DFT results

chalcopyrite copper iron sulfide was studied in HSE06, where its E<sub>g</sub>^HSE06 equals 1.58 eV. When it is measured, the band gap is 0.53 eV (chalcopyrite).
Within HSE06, Li2Ni3RuO8 [C2/m] is found to have an E<sub>g</sub>^HSE06 of 1.36 eV.
Within HSE06, Ba<sub>3</sub>FeO<sub>7</sub>Os [I4mm] is found to have an E<sub>g</sub>^HSE06 of 1.67 eV.
Within HSE06, Co<sub>7</sub>F<sub>24</sub>Na<sub>5</sub> [P-1] is found to have an E<sub>g</sub>^HSE06 of 1.52 eV.
Within HSE06, Br<sub>6</sub>CoRu [C2] is found to have an E<sub>g</sub>^HSE06 of 1.34 eV.
Within HSE06, CuVF6 [P21/c] is found to have an E<sub>g</sub>^HSE06 of 1.50 eV.
Ca2CoSiO6 [P21/c] was studied in HSE06, where its E<sub>g</sub>^HSE06 equals 2.05 eV.
Within HSE06, Ni2VReO6 [R3] is found to have an E<sub>g</sub>^HSE06 of 1.09 eV.
Within HSE06, MnMo<sub>2</sub>O<sub>4</sub> [R-3m] is found to have an E<sub>g</sub>^HSE06 of 2.60 eV.
MnV2O5 [P-1] was studied in HSE06, where its E<sub>g</sub>^HSE06 equals 0.98 eV.
Within HSE06, europium orthosilicate [C2/m] is found to have an E<sub>g</sub>^HSE06 of 2.16 eV. Measurements on Eu2SiO4 (P21/c) find a band gap of 2.5 eV (295 K, optical absorption edge).
EuB2O3F2 [P31m] was studied in HSE06, where its E<sub>g</sub>^HSE06 equals 4.91 eV.
C<sub>3</sub>KN<sub>3</sub>Nb [P-3m1] was studied in HSE06, where its E<sub>g</sub>^HSE06 equals 0.73 eV.
CuCoF6 [C2/m] was studied in HSE06, where its E<sub>g</sub>^HSE06 equals 3.27 eV.
beta-nickel oxide hydroxide [C2/m] was studied in HSE06, where its E<sub>g</sub>^HSE06 equals 1.76 eV. As measured, NiO(OH) (phase not stated) has an optical gap of 1.75 eV (approximate, n-type, charged electrode material, optical absorption).
Within HSE06, Cl<sub>11</sub>Mo<sub>3</sub>O<sub>3</sub> [P1] is found to have an E<sub>g</sub>^HSE06 of 0.94 eV.
Within HSE06, Cl<sub>6</sub>NiRu [P312] is found to have an E<sub>g</sub>^HSE06 of 1.42 eV.
Within HSE06, Cu<sub>2</sub>MnO<sub>4</sub> [Imma] is found to have an E<sub>g</sub>^HSE06 of 0.31 eV.
O<sub>4</sub>PuV [I4<sub>1</sub>/amd] was studied in HSE06, where its E<sub>g</sub>^HSE06 equals 1.96 eV.
Within HSE06, CsFeF4 [I41/a] is found to have an E<sub>g</sub>^HSE06 of 5.89 eV.
Within HSE06, Li<sub>3</sub>O<sub>4</sub>Os [P2/c] is found to have an E<sub>g</sub>^HSE06 of 2.72 eV.
LiMnNi<sub>2</sub>O<sub>4</sub> [P1] was studied in HSE06, where its E<sub>g</sub>^HSE06 equals 2.76 eV.
NaNb<sub>3</sub>O<sub>6</sub> [Immm] was studied in HSE06, where its E<sub>g</sub>^HSE06 equals 0.17 eV.
Within HSE06, MgMnWBr7 [P2/c] is found to have an E<sub>g</sub>^HSE06 of 2.80 eV.
hexagonal yttrium orthoferrite [P6<sub>3</sub>/mmc] was studied in HSE06, where its E<sub>g</sub>^HSE06 equals 3.10 eV. Experiment gives YFeO3 (Pnma) a band gap of 2.6 eV (n-type electrode).
Within HSE06, Ge<sub>3</sub>O<sub>8</sub>V [Cmmm] is found to have an E<sub>g</sub>^HSE06 of 3.15 eV.
Na3Ni3PtO8 [C2/m] was studied in HSE06, where its E<sub>g</sub>^HSE06 equals 1.58 eV.
GaAl2CrO6 [R3] was studied in HSE06, where its E<sub>g</sub>^HSE06 equals 5.46 eV.
GeO<sub>3</sub>V [R-3] was studied in HSE06, where its E<sub>g</sub>^HSE06 equals 2.54 eV.
Within HSE06, CsF<sub>6</sub>FeMn [Imma] is found to have an E<sub>g</sub>^HSE06 of 1.83 eV.
Mo2Be10C7 [R-3m] was studied in HSE06, where its E<sub>g</sub>^HSE06 equals 0.00 eV.
Within HSE06, TlReCl6 [C2/c] is found to have an E<sub>g</sub>^HSE06 of 0.64 eV.